According to PET-MAD-S 1.6+D3(BJ) (machine-learned potential), ordered MoS1.5Se0.25Te0.25 (space group Pm, no. 6) has a K0 of 54 GPa.
At the PET-OMat-S (machine-learned potential) level, HfZrTi4N6 (space group P3m1) shows a K0 of 254 GPa.
At the DFT (PBE) level, AlGa2NP2 (space group Imm2, no. 44) shows a K0 of 99 GPa.
According to DFT (PBEsol), ordered Zr0.5Hf0.5O2 (space group I-4m2, no. 119) has a K0 of 190 GPa.
According to DFT-LDA, Au (space group Fm-3m) has a K0 of 195 GPa. In experiments on it, the bulk modulus is 165 GPa.
At the MACE-MPA-0 (machine-learned potential) level, ordered TiSi0.75Ge0.25 (space group Fmmm, no. 69) shows a K0 of 119 GPa.
According to DFT (PBEsol), Br4PdPt (space group Pc, no. 7) has a K0 of 11 GPa.
According to DFT (PBE), O2Si (space group C222_1, no. 20) has a K0 of 20 GPa. Experiment gives O2Si (amorphous, fused quartz) a bulk modulus of 36.5 GPa (approximate).
According to PET-OMat-S (machine-learned potential), FeO6Sr2V (space group P4/mmm, no. 123) has a K0 of 140 GPa.
At the r2SCAN meta-GGA level, GaP (space group Pa-3, no. 205) shows a K0 of 85 GPa. Experimentally, GaP (zincblende, F-43m) has a bulk modulus of 87.4 GPa (EXAFS).
According to DFT (PBE), TiTaRu2 (space group Fm-3m) has a K0 of 235 GPa.
According to MACE-MPA-0 (machine-learned potential), CHfMoN (space group P-6, no. 174) has a K0 of 241 GPa.
At the PET-OMAD-S (machine-learned potential) level, Al3As2P (space group Imm2, no. 44) shows a K0 of 72 GPa.
According to DFT-LDA, NbN (space group Fm-3m) has a K0 of 346 GPa. Experiment gives it a bulk modulus of 319 GPa (on a polycrystal).
At the DFT (PBE) level, GeSnO3 (space group Pm-3m) shows a K0 of 139 GPa.
At the PET-OMAD-S+D3(BJ) (machine-learned potential) level, As2STe2 (space group R3m, no. 160) shows a K0 of 59 GPa.
At the DFT-LDA level, zinc blende CdSe shows a K0 of 63 GPa. In experiments on CdSe (P63mc), the bulk modulus is 53.2 GPa (ultrasonics).
At the MACE-MPA-0 (machine-learned potential) level, CoCrO6Y2 (space group P-6m2, no. 187) shows a K0 of 152 GPa.
At the MACE-MPA-0 (machine-learned potential) level, CoNi2Pd (space group P3m1) shows a K0 of 194 GPa.
According to DFT-LDA, 1T-PtSe2 (space group P-3m1) has a K0 of 78 GPa.
According to DFT (PBEsol), ordered Ta0.5Nb0.5Te4 (space group P422, no. 89) has a K0 of 39 GPa.
According to DFT (PBE), LiCuS (space group P-42m) has a K0 of 66 GPa.
At the DFT (PBEsol) level, B1 AgBr shows a K0 of 53 GPa. In the lab, it shows a bulk modulus of 40.5 GPa (300 K).
At the MACE-MPA-0 (machine-learned potential) level, CdO6Sc2Sn (space group P-6m2, no. 187) shows a K0 of 111 GPa.
According to GFN1-xTB (tight binding), α-Ge has a K0 of 69 GPa. Experimentally, it has a bulk modulus of 77.2 GPa (diamond, 298 K).
At the r2SCAN meta-GGA level, zinc-blende GaSb (space group F-43m) shows a K0 of 52 GPa. In the lab, it shows a bulk modulus of 56 GPa (zincblende).
At the DFT (PBEsol) level, AgTiCo6C2 (space group P4/mmm) shows a K0 of 249 GPa.
According to MACE-MPA-0 (machine-learned potential), rock salt InN (space group Fm-3m, no. 225) has a K0 of 171 GPa. Experimentally, InN (Fm-3m) has a bulk modulus of 163 GPa (rock-salt, high-pressure phase, zero-pressure value, energy-dispersive XRD).
According to MACE-MPA-0+D3(BJ) (machine-learned potential), Br2ClCsPb (space group P4/mmm, no. 123) has a K0 of 22 GPa.
According to DFT (PBE), Au2La2MgSn (space group P3m1, no. 156) has a K0 of 55 GPa.
According to PBE+D3(BJ), nevskite (BiSe) (space group P-3m1) has a K0 of 42 GPa.
At the SevenNet-l3i5 (machine-learned potential) level, ordered InP0.5As0.5 (space group P-4m2, no. 115) shows a K0 of 51 GPa.